Calculated properties

crystal & symmetry & system & theory & cell volume per atom [Å³/atom] & measured \\
\hline
Ca3SiO & Imma & -3.6% uniaxial strain along [010] & HSE06 & 20 & unstrained Ca3SiO (Pnma): volume 20.98 Å³/atom (diffraction) \\
ZnPbAs2 & I-42d & at 2 GPa & MACE-MPA-0 (machine-learned potential) & 26 & - \\
AlB3PAs3 & Pm & - & GFN1-xTB (tight binding) & 15 & - \\
Hf2VNbN4 & P3m1 & - & MACE-MPA-0 (machine-learned potential) & 11 & - \\
HfNbRuN3 & P312 & - & HSE06 & 11 & - \\
CaCo2B2N & I4/mmm & - & PBEsol & 10 & - \\
TaNiCo2Cu2 & Imm2 & - & EAM (force field) & 12 & - \\
LuNi & Pm-3m & - & r²SCAN & 18 & - \\
CsKBe2Br6 & Cm & - & PBEsol & 31 & - \\
Ti2Pt2S6TeSe & Cm & - & rVV10 & 21 & - \\
BaSrMgAs2 & Cm & - & MACE-MPA-0 (machine-learned potential) & 31 & - \\
ZnSnBi2 & R3m & - & OFR2 & 33 & - \\
TiRh2 & Cmmm & +0.5% biaxial strain in the (001) plane & HSE06 & 14 & - \\
InGa2AlP4 & P-4m2 & -0.5% biaxial strain in the (001) plane & PBEsol & 21 & - \\
BaSrMo2O8 & Pm & +0.8% biaxial strain in the (100) plane & PBEsol & 16 & - \\
Ag2InGaTe4 & I-4 & at 8 GPa & PBEsol+U & 28 & - \\
In2Al2AsSb3 & P-4m2 & - & HSEsol & 30 & - \\
Mg3BN3 (magnesium boron nitride) & P4/mmm & +1.2% uniaxial strain along [110] & PET-OMat-S (machine-learned potential) & 11 & unstrained Mg3BN3 (P63/mmc): volume 12.46 Å³/atom (diffraction) \\
PSF3 (thiophosphoryl fluoride) & Pmn2_1 & at 1.5 GPa & PET-MAD-S 1.6+D3(BJ) (machine-learned potential) & 16 & - \\
YScAu2Ge2 & P3m1 & -0.8% biaxial strain in the (0001) plane & PBEsol & 19 & - \\
Cr3Si-type Nb3Rh & - & -0.75% biaxial strain in the (001) plane & PBEsol & 16 & unstrained Nb3Rh (Pm-3n): volume 16.73 Å³/atom (diffraction) \\
Ta2Cu & I4/mmm & - & r²SCAN & 16 & - \\
ThSi2-type yttrium disilicide & - & +0.5% biaxial strain in the (001) plane & PET-OMat-S (machine-learned potential) & 19 & unstrained YSi2 (P6/mmm): volume 17.71 Å³/atom (diffraction) \\
β-tungsten disilicide & - & - & LDA & 13 & WSi2 (I4/mmm): volume 13.48 Å³/atom (diffraction) \\